First-principles data

A 2D sheet of Hf2ZrS6 (space group No. 12) (1-layer) was studied in LDA, where its CBM depth below vacuum equals 5.49 eV.
TaNO(100) (space group No. 12) (18.6 Å thick film) was studied in RPBE, where its CBM depth below vacuum equals 4.63 eV.
Within optB86b-vdW, wurtzite gallium nitride(10-10) (space group No. 186) (5.5 Å thick film) is found to have a CBM depth below vacuum of 4.06 eV. When it is measured, the electron affinity is 4.06 eV ((10-10) face, scanning tunnelling spectroscopy in vacuum).
Within LDA, neutral antisite S on the Se sublattice (S_Se) (site 2 of 2) in a sheet of Mo3S4Se2 (cell size N_atoms = 27) (remark: doubtful) is found to have a CBM depth below vacuum of 4.03 eV.
Within PBE, Ga2Al3Sb4As(11-20) (space group No. 160) (6.5 Å thick film) is found to have a CBM depth below vacuum of 4.71 eV.
Within LAK, the (100) surface of Al5As2Sb3 (space group I-4m2) (6.3 Å film) is found to have a CBM depth below vacuum of 4.92 eV.
Within r2SCAN, laurionite-type HPbOBr(100) (7.3 Å thick film) is found to have a CBM depth below vacuum of 3.43 eV.
beta-silicon carbide(110) (10.8-Å-thick slab passivated with hydrogen) was studied in revPBE, where its CBM depth below vacuum equals 3.16 eV.
A neutral W vacancy (V_W) in a sheet of WMo2S6 (cell size N_atoms = 36) was studied in LDA, where its CBM depth below vacuum equals 5.72 eV.
A 2D sheet of InGa5Se4S2 (space group No. 8) (1-layer) was studied in LDA (remark: doubtful), where its CBM depth below vacuum equals 4.14 eV.
A 2D sheet of Na2H6SnO6 (space group No. 148) (1-layer) was studied in PBE+D3(BJ), where its CBM depth below vacuum equals 2.07 eV.
Within RPBE, ordered In0.8Ga0.2As(100) (space group No. 44) (8.6 Å thick film) is found to have a CBM depth below vacuum of 3.94 eV.
zinc-blende gallium arsenide(110) (10.2 Å thick film) was studied in LDA, where its CBM depth below vacuum equals 4.24 eV. Experimentally, the (110) surface of GaAs (F-43m) has an electron affinity of 4.07 eV (single crystal, (110) face, photoelectric threshold minus gap).
orthorhombic sodium tetrafluoroborate(001) (13.7 Å thick film) was studied in r2SCAN, where its CBM depth below vacuum equals 0.87 eV.
w-aluminum nitride(11-20) (9.3 Å thick film) was studied in PBE, where its CBM depth below vacuum equals 2.80 eV. Experimentally, AlN (wurtzite, P63mc) has an electron affinity of 1.9 eV (298 K).
Within LDA, a 2D sheet of rhombohedral boron nitride (thickness of 4 layers) (remark: doubtful) is found to have a CBM depth below vacuum of 1.94 eV. Experimentally, BN (cubic, F-43m) has an electron affinity of -0.3 eV.
Within PBEsol, the (010) surface of Al2InGa3Sb6 (space group Cm) (13.1 Å film) is found to have a CBM depth below vacuum of 4.08 eV.
Within HSE06@PBE, CdPbO2(010) (space group No. 11) (4.0 Å thick film) is found to have a CBM depth below vacuum of 2.54 eV.
Within LAK, B1 lead telluride(001) (9.7 Å thick film) is found to have a CBM depth below vacuum of 3.50 eV. When PbTe (Fm-3m) is measured, the electron affinity is 4.6 eV.
Within RPBE+D3, zinc-blende aluminum phosphide(110) (space group No. 216) (7.8 Å thick film) is found to have a CBM depth below vacuum of 4.25 eV.
A sheet of InAlGaSe2S was studied in PBEsol (remark: doubtful), where its CBM depth below vacuum equals 3.82 eV.
The (110) surface of zinc-blende CdTe (space group F-43m) (9.2 Å film) was studied in PBEsol, where its CBM depth below vacuum equals 3.85 eV. Experiment gives CdTe (zinc blende, F-43m) an electron affinity of 4.3 eV.
Within rev-vdW-DF2, CsYHgSe3(110) (space group No. 63) (4.1 Å thick film) is found to have a CBM depth below vacuum of 3.39 eV.
zinc-blende gallium phosphide(110) (space group No. 216) (7.7 Å thick film) was studied in HSE06@PBE, where its CBM depth below vacuum equals 3.94 eV. In the lab, it shows an electron affinity of 3.45 eV (single crystal, (110) face, cleaved surface, approximate preliminary value, photoemission).